With r2SCAN+D4, we obtain for digallium pentatelluride (I4/m, #87) a calculated energy gap of 1.23 eV. As measured, Ga2Te5 (I4/m) has a smallest direct gap of 1.36 eV (film, optical absorption corrected for scattering).
Calculations on ordered K0.5Na0.5Pt2Se1.5S1.5 (Cm, #8) ((001) plane strained biaxially by +1.6%) with HSE06@PBE yield a calculated energy gap of 1.62 eV.